LDA run on monoclinic CsRbZn2I6 (cesium rubidium zinc iodide) (Cm) (remark: doubtful: it relaxed to a cell whose proportions differ from the given one's by over 8%) finished: formation energy = -1.32 eV/atom
r2SCAN+D3(BJ) run on orthorhombic KNaMgZnP2 (Pmm2) finished: volume = 21.4 Å³/atom
GGA-PBEsol run on TiCr2 (Fd-3m), -0.5% uniaxial strain along [111] finished: density of states within about 0.2 eV of the Fermi level = 0.539 states/eV per atom, energy relative to the unstrained cell = 0.214 meV/atom, uniaxial stress, positive in tension = -1.076 GPa
r²SCAN run on monoclinic SrZrAsPO8 (Cm) (remark: doubtful: two programs disagree under PBEsol) finished: mean distance from As to its 4 nearest neighbours = 1.683 Å
r²SCAN run on tetragonal AgCd2AlTe4 (silver cadmium aluminum telluride) (I-42m), at 3 GPa finished: lattice constant a = 6.344 Å, lattice constant c = 12.33 Å, density = 5.821 g/cm³, mean distance to the nearest neighbour = 2.658 Å, shortest distance from Te to its first shell of neighbours = 2.592 Å, longest distance from Te to its first shell of neighbours = 2.777 Å
PBEsol+D3(BJ) run on monoclinic Mg2SnGe2O8 (C2/m) (remark: doubtful: it includes the strain energy of another functional's geometry) finished: energy of mixing from Mg2Ge3O8 and Mg2Sn3O8 in the C2/m structure = 16.50 meV/atom
r²SCAN run on monoclinic BeZnCd4Se6 (beryllium zinc cadmium selenide) (Cm) finished: formation energy = -0.79 eV/atom
r²SCAN run on tetragonal V-Cr compound VCr7 (I4/mmm) (remark: doubtful: a missing or small moment may come from starting with too little spin, or none) finished: formation energy = 0.19 eV/atom
r²SCAN run on tetragonal Al3As2Sb (I-4m2), at 6 GPa finished: volume = 23.2 Å³/atom
r²SCAN run on tetragonal YScV2O8 (yttrium scandium vanadium oxide) (I-4), +0.75% biaxial strain in the (001) plane finished: energy relative to the unstrained cell = 1.202 meV/atom, mean in-plane stress, positive in tension = 2.271 GPa
HSE06 run on Sr2CuInO3Te (P4/nmm) finished: formation energy = -1.84 eV/atom
LDA run on A15 V3Co (remark: doubtful: the average over energy may be far from the value at the Fermi level itself, and can even change the other way) finished: density of states within about 0.2 eV of the Fermi level = 0.811 states/eV per atom
GW (G₀W₀@r2SCAN) run on orthorhombic Ba2SrCaS4 (barium strontium calcium sulfide) (Cmmm) finished: calculated smallest direct gap = 3.897 eV
B3LYP run on stannite-type CuMn2InSe4 (I-42m) finished: calculated smallest direct gap = 2.087 eV, largest spin moment on one atom = 4.474 μB
PET-OMAD-S (machine-learned potential) run on Rb3As (Fm-3m) finished: lowest optical phonon at the zone centre (negative if imaginary) = 50.25 cm⁻¹
OFR2 run on MnAu2 (Immm), on the lattice of MnPt2 finished: density of states within about 0.2 eV of the Fermi level = 0.360 states/eV per atom, mean Fermi velocity = 7.231 10⁵ m/s, spin polarisation near the Fermi level = -24.56 %, largest spin moment on one atom = 3.773 μB; vs expt.: unstrained MnAu2 (I4/mmm): ordered moment 3.5 μB (for Mn)